beta-H<sub>2</sub>NiO<sub>2</sub>
functional: PW91
highest spin moment of any atom: 1.630 Bohr magnetons
expt.: ordered moment = 2 μB (beta, brucite type, powder, for Ni, neutron diffraction)

CrOBr (chromium oxybromide) in Pmmn, freestanding sheet, thickness 1 layer
functional: DFT (LDA)
highest spin moment of any atom: 3.034 Bohr magnetons

Janus SnSSe in P3m1, Sb substituting for Se, under +0.75% of biaxial strain in the (0001) plane, 1 in 9
functional: HSE03
highest spin moment of any atom: 0.268 Bohr magnetons

Bi2 Cl1 Dy1 O4 in P4/mmm
functional: DFT-PBE
highest spin moment of any atom: 4.825 Bohr magnetons